DFT results

trigermanium tetranitride (space group P31c, trigonal), (0001) in-plane biaxial strain of -2.4% by r2SCAN meta-GGA => static dielectric constant 9 [experimental value: Ge3N4 (phase not stated): static permittivity = 6.5 (film)]
Al2Se2ClBr (space group Pmm2), -2.4% biaxial strain in the (001) plane by PBE+D3(BJ) => static dielectric constant 11
Zr3N4 (space group Fd-3m) by DFT (PBE) (remark: doubtful) => static dielectric constant 152 [experimental value: Zr3N4 (amorphous): static permittivity = 36 (film, grown by atomic layer deposition)]
PbSi3C4 (space group P3m1) by DFT (PBE) (remark: doubtful) => static dielectric constant 13
lanthanum oxide iodide (space group P4/nmm, tetragonal) by DFT (PBEsol) => static dielectric constant 12
alpha-quartz SiO2 (space group P3221), +1% biaxial strain in the (0001) plane by DFT (PBE) => static dielectric constant 5 [experimental value: unstrained SiO2 (hexagonal, P3121): static permittivity = 4.5 (at 1 MHz)]
γ-aluminium hydride, +2% axial strain in the [100] direction by DFT (PBEsol) => static dielectric constant 10
Li4AsH (space group I41/a) by r2SCAN+D3(BJ)-ATM => static dielectric constant 20
wurtzite magnesium telluride by DFT (PBE) => static dielectric constant 8 [experimental value: static permittivity = 6.1 (β, wurtzite)]
α-LiH2N (space group I-4), -1.5% biaxial strain in the (110) plane by DFT (PBEsol) => static dielectric constant 6
zinc-blende aluminum monophosphide (space group F-43m, cubic) by DFT (PBE) => static dielectric constant 10 [experimental value: static permittivity = 9.8 (zincblende)]
InPS4 (space group I-4, tetragonal), uniaxially strained by +3% along [100], zero transverse strain by DFT (PBE) => static dielectric constant 9
ScInN2 (space group R-3m, rhombohedral), +3% axial strain in the [0001] direction by r2SCAN meta-GGA => static dielectric constant 45
cubic thorium oxide, +2% (001) biaxial strain, out-of-plane dimension fixed by DFT (PBEsol) => static dielectric constant 23 [experimental value: unstrained ThO2 (Fm-3m): static permittivity = 18.9 (low-frequency dielectric measurement)]
CaMgF4 (space group Cmmm, orthorhombic), uniaxially strained by +3.6% along [100], zero transverse strain by DFT (PBE) => static dielectric constant 7
GaAlN2 (space group P3m1, trigonal), uniaxially strained by +3% along [0001], zero transverse strain by DFT (PBEsol) => static dielectric constant 10
Al4As3Sb (space group Pmm2, orthorhombic) by DFT (PBEsol) (remark: doubtful) => static dielectric constant 12
GeSi5N8 (space group Pm, monoclinic), (100) in-plane biaxial strain of -1.2% by DFT (PBEsol) => static dielectric constant 9
Zr2N2S (space group P63/mmc, hexagonal), -1.5% axial strain in the [1-100] direction by DFT-LDA => static dielectric constant 22
Sc2GaN3 (space group Immm) by DFT (PBE) => static dielectric constant 111
w-boron nitride (space group P63mc, hexagonal), at a pressure of 2 GPa by DFT (PBE) => static dielectric constant 7 [experimental value: BN (phase not stated) at ambient pressure: static permittivity = 7.1]
Mg3ZnO4 (space group Pm-3m, cubic), +1.2% shear, axes [001] and [110] by DFT (PBE) => static dielectric constant 14
c-boron monoarsenide, (001) in-plane biaxial strain of +0.5% by DFT (PBE) => static dielectric constant 10
Na2SiO3 (space group Cmc21) by DFT (PBEsol) => static dielectric constant 5